1. TiV$_2$O$_6$ (Cm, no. 8): r2SCAN+U+rVV10 net magnetic moment μ 0.00 μB per atom
2. Sc$_2$Zr$_8$O$_{19}$ (P$\bar{4}$m2, no. 115): DFT (r2SCAN) volume per atom 11.4 Å³/atom
3. wurtzite ZnTe (P63mc): hybrid DFT (HSE06) theoretical energy band gap 2.18 eV; vs measured: ZnTe (P63mc): band gap = 2.3 eV (nanostructure, micro-photoluminescence of single nanowires at room temperature)
4. Sr$_8$Cu$_3$In$_4$N$_5$ (Immm, no. 71): DFT (r2SCAN) formation energy -0.63 eV per atom
5. Y2In (P63/mmc), (21-30) surface: DFT (r2SCAN) (remark: perhaps lowered by a distortion) specific surface energy 1.04 J/m²
6. ordered Mg$_{0.125}$Zn$_{0.875}$O(10$\bar{1}$0) surface (P3m1, no. 156): the study of adsorption in HSE06+D4 (starting from r2SCAN's structures) energy of adsorption of hydrogen from D4-corrected HSE06 0.28 eV
7. Li$_{12}$Pa$_3$MoSe$_{16}$ (P1, no. 1): DFT (r2SCAN) volume per atom 21.6 Å³/atom
8. NiPdTe (Pnma, no. 62): DFT (r2SCAN) calculated density 9.75 g/cm³, decomposition energy (negative if stable) 28 meV atom⁻¹, energy of cohesion 3.91 eV per atom, DOS at E$_F$ 0.48 per eV per atom